Computed values

Ruddlesden-Popper ZrBa₂O₄ by r2SCAN, of the electrons alone -> birefringence 0.033, refractive index 2.041
In₆Te₅Se₄ [#157] by GGA-PBE -> hole mass in the heaviest direction 4.81 mₑ, density-of-states mass of the holes 2.42 mₑ, holes' distance to the next band at their edge 0.23 eV, holes' least distance to the next band, among the states near their edge 0.10 eV, mean hole mass within the layers 1.00 mₑ
K₂S₃ [#36] by r2SCAN+rVV10 -> theoretical Kane energy of the transition across the least direct gap 0.17 eV
MoTeO₅ [#7], no spin by r2SCAN+rVV10 -> volume 14.0 Å³/atom
In₃Hf₄C₂Cl₂ [#164] by r2SCAN+rVV10 -> net moment 0.00 μB/atom
ZrTlN₂ [#194], element: Zr by r2SCAN, with a core hole -> mean Zr 3d5/2 binding energy with a core hole 179.10 eV, range of the Zr 3d5/2 binding energies over the sites 0.00 eV
TiBeO₃ [#38] by r²SCAN -> electronic permittivity 3.66, lowest optical vibration at Γ 55 cm⁻¹, highest vibration at Γ, with the longitudinal shift 964 cm⁻¹
Sc2Ru12P7 [P-6] by r2SCAN, from the optical spectrum -> plasma energy of the free electrons 2.03 eV
LaAsTe [#11] by r2SCAN+D4 -> quadrupole resonance frequency of ⁷⁵As 123.8 MHz
WNb₂CaSe₆ [#189] by r²SCAN -> energy of formation -1.16 eV/atom
β-SbO₂ by HSE06 -> theoretical band gap 3.50 eV; vs observed: SbO2 (phase not stated): optical gap = 2.95 eV (UV spectroscopy)
Ga₂Se₃ [#119] by r2SCAN+rVV10 -> volume 25.6 Å³/atom; vs observed: Ga2Se3 (Cc): volume = 24.56 Å³/atom (diffraction)
MoO₃ [#107] by DD-r2SCANH with spin-orbit coupling -> excess of the least direct gap over the band gap by DD-r2SCANH 1.13 eV
YLiSe₂ [#156] by a learned potential, harmonic, on a structure that the potential relaxed and DFT didn't -> lowest optical phonon at Γ (negative if imaginary) by a learned potential -12 cm⁻¹, highest phonon at Γ without the LO shift by a learned potential 484 cm⁻¹, lowest phonon among the waves that double the cell (negative if imaginary) by a learned potential -12 cm⁻¹, most imaginary phonon (negative, or 0 if there is none) by a learned potential -12 cm⁻¹, top of the phonon spectrum by a learned potential 490 cm⁻¹
rhombohedral GeTe, start: r²SCAN by G₀W₀@r2SCAN -> least direct gap by G0W0 from r2SCAN 1.01 eV, excess of the least direct gap over the band gap by G0W0 from r2SCAN 0.25 eV
PtNiBa₂N₂ [#136] by r²SCAN -> energy of formation -0.66 eV/atom
KBr₃ [#62] by time-dependent r2SCAN -> main peak of electron energy loss by TDDFT 20.3 eV
Bi₂Pt [#225] by r²SCAN -> energy of formation -0.21 eV/atom
Mg₃CaGeN₄ [#8] by a calculation of effective masses (r2SCAN on HSE06's structure, without spin-orbit coupling) -> hole mass in the lightest direction 0.45 mₑ, holes' distance to the next band at their edge 0.70 eV, electrons' least distance to the next band, among the states near their edge 2.37 eV, holes' least distance to the next band, among the states near their edge 0.30 eV
SrNaAs [#189] by r2SCAN+rVV10 -> net moment 0.00 μB/atom
CsCl₃ [#140] by r2SCAN+rVV10 -> net moment 0.00 μB/atom
Al₂Be₇S₁₀ [#5] by r²SCAN -> static permittivity 7.5
rhombohedral NbLiO₃ [#161] by r²SCAN -> volume 10.6 Å³/atom; vs observed: volume = 10.61 Å³/atom (293 K, diffraction)
NaTeO₃ [#146] by r²SCAN -> volume 12.6 Å³/atom
Mo₂NH [#166], temperature: 300 by PET-OMAD, anharmonic (SCPH), static frequency at 300 K, on a structure that the potential relaxed and DFT didn't -> static frequency of the lowest optical mode at Γ at 300 K by SCPH in a learned potential 213 cm⁻¹
Ba3TeO4Br2 [Amm2] by r2SCAN+rVV10 -> net moment 0.00 μB/atom
Ga₃V [#139] by r²SCAN -> energy of formation -0.19 eV/atom
PdPo₃Te₂ [#164] by r2SCAN, from the optical spectrum -> plasma energy of the free electrons 4.70 eV
perovskite MgGeO₃ by r2SCAN, of the electrons alone, at long wavelengths -> refractive index 1.927, birefringence 0.020; vs observed: MgGeO3 (phase not stated): refractive index = 1.755 (at 589 nm, middle principal value)
Pb₃CuLa [#221] by r²SCAN -> volume 28.8 Å³/atom
ThNF [#166] by r²SCAN -> net moment 0.00 μB/atom
NaAgSc2O4 [P-3m1] by r2SCAN+rVV10 -> density 4.71 g/cm³, energy above competing phases 1 meV/atom, cohesive energy 5.86 eV/atom